Calculations on HfSiO4 in Pmc21 with PBE yield an atomic volume of 17.5 Å3/atom. When HfSiO4 (I41/amd) is measured, the volume is 10.73 Å³/atom (diffraction).

Calculations on YScInAlO6 in R3 (+3% [1-100] uniaxial strain) with HSE06 yield a calculated band gap of 5.07 eV.

Calculations on platinum nickel telluride (PtNiTe2) in R3m (biaxially strained by -0.8% in the (0001) plane) with PET-OMAD-S (machine-learned potential) yield a strain energy Es of 1.168 meV atom⁻¹ and a mean in-plane stress (negative in compression) of -1.157 GPa.

With GFN1-xTB (tight binding), we obtain for ordered Ge0.625Si0.375 in R3m an atomic volume of 23.5 Å3/atom.

With RPBE+D3, we obtain for BiSbO4 in Cmmm (+1.6% [010] uniaxial strain) a calculated minimum direct band gap of 1.742 eV.

Calculations on ordered AlSb0.25As0.75 in Pmm2 with PBE+D3(BJ) yield a conduction-band effective mass of 0.20 m_e.

With LDA, we obtain for Ga6P4SbAs in Pm (ε_biax = -3.6% in the (001) plane, all other strains zero) a directional harmonic mean hole mass ⟨1/mh*⟩⁻¹ of 0.191 m_e.

With PBEsol, we obtain for ordered NiGe0.25Si0.75 in R3 an electronic DOS in a window of about ±0.2 eV centered on the Fermi energy of 0.337 states/eV per atom.